La2MoO6 (space group I-42m), at 12 GPa; WC; atomic volume 14.8 Å³/atom; vs expt.: La2MoO6 (I-42m) at ambient pressure: volume = 14.85 Å³/atom (diffraction)
ReNCl (space group P4/nmm); DFT-r2SCAN (remark: doubtful); atomic volume 15.9 Å³/atom
AgCu$_4$Ir (space group P3m1), uniaxial strain ε = +2% along [11$\bar{2}$0]; DFT-HSE06; atomic volume 13.5 Å³/atom
Sn$_4$Zn$_2$Ba$_3$ (space group C2/m), ε$_{biax}$ = -1% in the (001) plane; DFT-r2SCAN; atomic volume 32.4 Å³/atom
Sn$_5$SSe$_3$Te (space group I4mm), uniaxial strain ε = -1% along [001]; PET-OMAD-S (machine-learned potential); atomic volume 26.7 Å³/atom
In$_4$SrBaO$_8$ (space group Pm), under an applied pressure of 8 GPa; SevenNet-l3i5 (machine-learned potential); atomic volume 14.8 Å³/atom
C$_5$H$_4$N$_2$O$_2$ (space group P2$_1$/m); rVV10; atomic volume 9.6 Å³/atom; vs expt.: volume = 10.17 Å³/atom (293 K, diffraction)
PdIrCoY$_4$ (space group P2/m); HSEsol+SOC; atomic volume 21.6 Å³/atom
Bi2O2S (space group Pnnm), at 6 GPa; DFT-r2SCAN; atomic volume 16.8 Å³/atom
Ta$_3$NbC$_2$ (space group C2/m), ε$_{biax}$ = +3% in the (001) plane; MACE-MPA-0 (machine-learned potential); atomic volume 14.3 Å³/atom
Sc2Mo2BC2 (space group P1); SevenNet-0 (machine-learned potential); atomic volume 13.8 Å³/atom
RhBaO$_6$I (space group P312); DFT-HSE06 (remark: doubtful: two programs disagree under PBEsol); atomic volume 15.1 Å³/atom
CuNCO (space group Cm), uniaxial strain ε = +2.4% along [010]; DFT-PBEsol; atomic volume 13.7 Å³/atom
hexagonal VB$_2$; DFT-r2SCAN; atomic volume 7.8 Å³/atom; vs expt.: volume = 7.82 Å³/atom (diffraction)
Cu2Sn3GeTe6 (space group C2/m); DFT-PBEsol; atomic volume 25.5 Å³/atom
tetragonal Fe$_2$B (space group I4/mcm); MACE-MPA-0 (machine-learned potential); atomic volume 9.0 Å³/atom; vs expt.: volume = 9.24 Å³/atom (diffraction)
NS2 (space group Im-3); BEEF-vdW; atomic volume 26.5 Å³/atom
FeLa$_2$BaS$_5$ (space group I4/mcm), ferromagnetic; DFT-r2SCAN; atomic volume 24.1 Å³/atom
stannite CdCu$_2$GeSe$_4$, uniaxial strain ε = +2.4% along [110]; DFT-PBEsol; atomic volume 22.8 Å³/atom
SnTe$_3$ (space group P4/nmm); MS2; atomic volume 30.7 Å³/atom
PdMoTiHf (space group P4mm); DFT-r2SCAN; atomic volume 16.9 Å³/atom
AlGa$_2$In$_5$N$_8$ (space group P3m1); PET-OMAD-S+D3(BJ) (machine-learned potential); atomic volume 13.6 Å³/atom
CrRbTe$_2$ (space group C2/c); DFT-PBEsol (remark: doubtful: it relaxed to a cell whose proportions differ from the given one's by over 8%); atomic volume 33.9 Å³/atom
C2Cl4N3P (space group Cmcm), +0.75% biaxial strain in the (010) plane; r²SCAN+D3(BJ); atomic volume 19.6 Å³/atom
SnMgLi$_2$Te$_4$ (space group I$\bar{4}$); DFT-r2SCAN; atomic volume 33.0 Å³/atom
Ca2Ag2ZrSe4S (space group Cm); DFT-HSE06; atomic volume 23.6 Å³/atom
LiBSe$_2$ (space group I$\bar{4}$2d); MS0; atomic volume 17.6 Å³/atom
MnCN$_2$ (space group P6$_3$/mmc); rMS-RPBEl (remark: not the ground state); atomic volume 12.0 Å³/atom
CH3Cl (space group Cmc21), at 4.5 GPa; DFT (LDA); atomic volume 8.4 Å³/atom
Ti$_2$WS$_6$ (space group P$\bar{3}$1m); DFT-PBEsol; atomic volume 18.0 Å³/atom
Ru$_2$ReSb (space group I4/mmm); DFT-PBEsol; atomic volume 15.3 Å³/atom
CoMnF$_6$ (space group R$\bar{3}$); DFT-HSE06 (remark: not the ground state); atomic volume 12.7 Å³/atom